First-principles data

formula	space group	system	measured	method	remark	result
ClNNaTi	R3m	-	-	PET-OMat-S (machine-learned potential)	-	min. optical phonon freq. at Γ (imag. as negative) 103.3 1/cm
wurtzite aluminium antimonide	P63mc	+3% shear, axes [1-100] and [0001]	unstrained AlSb (sphalerite, F-43m): band gap = 1.58 eV (300 K, indirect)	PW91	-	calculated band-gap energy 1.0 eV
CaCdPd2	Fm-3m	-	-	AM05	-	density of electronic states g(E) within roughly 0.2 eV on either side of the Fermi level 0.444 states/eV per atom; mean magnitude of the group velocity on the Fermi surface 6.926 10⁵ m/s
ZrSnS4	-	sheet	-	r²SCAN	-	CBM depth below vacuum 6.3 eV
GeSi2	P-3m1	-	-	GGA-PBEsol	-	harmonic average of the effective mass of holes over crystal directions 0.178 mₑ
AlCu2Mo	F-43m	using the NiCu2Al cell parameters	-	RPBE	-	density of electronic states g(E) within roughly 0.2 eV on either side of the Fermi level 0.874 states/eV per atom; mean magnitude of the group velocity on the Fermi surface 2.637 10⁵ m/s; spin polarization near EF 11.77 %
SnGe	C2/m	+3% biaxial strain in the (010) plane	-	PET-OMat-S (machine-learned potential)	-	cell volume per atom 24 A^3/atom
Ti2SiGe	Pmmm	+0.5% biaxial strain in the (001) plane	-	GGA-PBE	-	cell volume per atom 15 A^3/atom
CdMgO4Zn2	Pm	(100)-plane biaxial strain: +1%	-	PET-OMat-S (machine-learned potential)	-	strain energy Es 0.791 meV atom⁻¹; average in-plane stress (σxx + σyy)/2 (tensile > 0) 0.919 GPa
4H-ZnS	P63mc	-1.5% biaxial strain in the (0001) plane	-	Stillinger-Weber (force field)	-	strain energy Es 3.416 meV atom⁻¹; average in-plane stress (σxx + σyy)/2 (tensile > 0) -2.057 GPa
MnCl2 (manganese dichloride)	Fm-3m	-	-	PBE+D2	not the ground state	maximum local spin moment 4.527 μB; relative total energy (R-3m phase taken as zero) 312.8 meV atom⁻¹
Fe4Ge7Sn	Amm2	-	-	GGA-PBEsol	-	density of electronic states g(E) within roughly 0.4 eV on either side of the Fermi level 0.552 states/eV per atom; spin polarization near EF -29.16 %; maximum local spin moment 1.231 μB
Mo4SSe7	Pm	-	-	PBE+D3(BJ)	-	ρ 6.897 g/cm^3; average nearest-neighbour interatomic distance 2.495 Å; a-axis lattice constant 5.647 Å; lattice constant b 3.261 Å; c 12.66 Å; conventional unit-cell parameter β 90.01 °
HfO8Ta3	C2/m	-	-	SevenNet-l3i5 (machine-learned potential)	-	cell volume per atom 12 A^3/atom
AlNbO4 (aluminium niobate)	P-4m2	at a pressure of 5 GPa	-	GGA-PBEsol	-	volume strain εV -2.435 %
Sn7Si5	P3m1	+2.4% uniaxial strain along [11-20]	-	SevenNet-l3i5 (machine-learned potential)	-	strain energy Es 2.273 meV atom⁻¹; uniaxial tensile stress (negative in compression) 1.061 GPa
BaSc2ZrO6	P4/mmm	-	-	GGA-PBEsol	doubtful	harmonic average of the effective mass of holes over crystal directions 0.935 mₑ
GeO8Si2Sn	P1	(001)-plane biaxial strain: +1.2%	-	rigid-ion Morse (force field)	-	cell volume per atom 17 A^3/atom
Ni4ZnZr	F-43m	(110)-plane biaxial strain: +1.6%	-	r²SCAN	-	calculated band-gap energy 0.0 eV
monoclinic manganese(II) metavanadate	-	-	volume = 11.39 Å³/atom (diffraction)	GGA-PBEsol	-	cell volume per atom 11 A^3/atom
Cr4Cu3LaO12	Immm	-	-	PBE+U	-	cell volume per atom 10 A^3/atom
BaCoSb	Pnma	-	-	GGA-PBE	-	formation energy per atom -0.4 eV per atom
manganese aluminium boride MAB phase	Cmmm	in the ferromagnetic phase	-	LDA	-	magnetization M 0.1 μ_B/atom
Pb2ZrTiO6 (lead zirconate titanate 50/50)	P4/mmm	P = 5 GPa, initial space group P4/mmm	-	HSE	-	calculated band-gap energy 3.4 eV